DFT results

wurtzite zinc sulphide (P6_3mc, No. 186), uniaxially strained by -3.6% along [11-20], zero transverse strain by PBEsol+D3(BJ) → hole mass (harmonic mean over directions) 0.455 m_e, energy relative to the unstrained cell 10.62 meV/atom, uniaxial stress, positive in tension -5.056 GPa; vs observed: unstrained ZnS (P63mc): hole mass = 1.4 m_e (along c, top)